Simulation summary

Crystal; Symmetry; System; observed; Theory; Remark; Result
Ge1 In2 Mg1 N4; #121; -; -; PBEsol; -; elastic Debye temperature 464.9 K
Ga1 Li1 Si1; #194; -; -; mBEEF; doubtful: the gap is so narrow that the bands may be inverted; hole mass (harmonic mean over directions) 0.283 m_e
Cs2 Li3 Na1 Rb2 S4; #42; -; -; PBEsol; -; static permittivity 9.6
α-Zr2N2S; -; -; volume 14.43 Å³/atom (diffraction); PBEsol; -; volume 14.2 Å³/atom
Al2 Mg1 O6 Sn1; #146; -; -; r2SCAN+D3(BJ)-ATM; doubtful: it includes the strain energy of another functional's geometry; energy of formation -2.82 eV/atom
RbCdInCl6; P312; -; -; r2SCAN+D3(BJ)-ATM; -; "lowest optical phonon at the zone centre (negative if imaginary) 47.55 cm⁻¹; mean electronic relative permittivity 2.673; long-wavelength refractive index (mean over directions) 1.635; birefringence (extraordinary less ordinary index) -0.101"
BeTe; F-43m; -; -; HSE06; -; volume 22.3 Å³/atom
Bi2S2Se; R3m; -; -; r2SCAN+D3(BJ); -; hole mass (harmonic mean over directions) 0.475 m_e
zinc-blende indium monoantimonide; #216; -; thermal conductivity 18 W/(m K) (1e+17 carriers per cm³, 273 K, n-type); r2SCAN; -; "mean lattice thermal conductivity at 300 K 16.06 W/(m K); mean lattice thermal conductivity at 300 K with a single isotope of each element 16.18 W/(m K)"
Al1 Nb1; #227; -; -; HSE06; -; volume 16.6 Å³/atom
Cu1 Hf1 In1 Ir1; #216; -; -; HSE12s+SOC; -; calculated band gap 0.00 eV
Sc4SnC2Se; P-6m2; -; -; MACE-MPA-0 (machine-learned potential); -; lowest optical phonon at the zone centre (negative if imaginary) 53.62 cm⁻¹
Mg3N2; R-3c; -1% uniaxial strain along [0001]; unstrained Mg3N2 (Ia-3): band gap 2.8 eV; DD-PBE0; -; calculated smallest direct gap 2.429 eV
Cs3 K1 Li2 P2; #6; -; -; r2SCAN; -; "lattice constant a 6.396 Å; lattice constant b 6.228 Å; lattice constant c 7.109 Å; density 3.159 g/cm³; mean distance to the nearest neighbour 3.000 Å; β of the conventional cell 107.5 °"
H6 La1 Rh1; #166; -; -; TASK; -; hole mass (harmonic mean over directions) 0.434 m_e
Ag1 Mg1 Sr2; #160; -; -; PET-OMat-S (machine-learned potential); -; "shear modulus (Hill average) 6.84 GPa; Young's modulus (Hill average) 18.15 GPa; elastic constant C11 33.28 GPa; elastic constant C12 16.98 GPa; elastic constant C13 12.73 GPa; elastic constant C33 17.20 GPa"
In4 N4 S1 Zn1; #160; +1% biaxial strain in the (0001) plane; -; PBEsol; without LO-TO splitting; top optical phonon 578 cm-1
C2 Hg1 N2 S2; #12; at 1.5 GPa; -; HSE06+D3; -; "longest distance from Hg to its first shell of neighbours 2.682 Å; change in volume -9.647 %"
As1 Ba1 Mn2 Sb1; #107; -; -; r2SCAN; "not the ground state; doubtful: it relaxed to a cell whose proportions differ from the given one's by over 8%"; "transverse speed of sound in a polycrystal 1.953 km/s; elastic Debye temperature 217.4 K"
Cd2 Mg2 Se5 Te1 Zn2; #6; -; -; PET-OMat-S (machine-learned potential); -; volume 27.9 Å³/atom
SbNO; Cc; +1% biaxial strain in the (001) plane, other dimensions held; -; BEEF-vdW; without LO-TO splitting; top optical phonon 812 cm-1
Co1 Ni2 Pt1 Si2; #99; -; -; rev-vdW-DF2+SOC; -; density of states within about 0.2 eV of the Fermi level 0.581 states/eV per atom
Cl1 F6 K1; #148; +1.5% uniaxial strain along [11-20]; -; r2SCAN+D3(BJ); -; "energy relative to the unstrained cell 0.313 meV/atom; uniaxial stress, positive in tension 0.479 GPa"
Ag1 Hf1 Zn2; #225; -; -; HSE06; -; energy of formation -0.05 eV/atom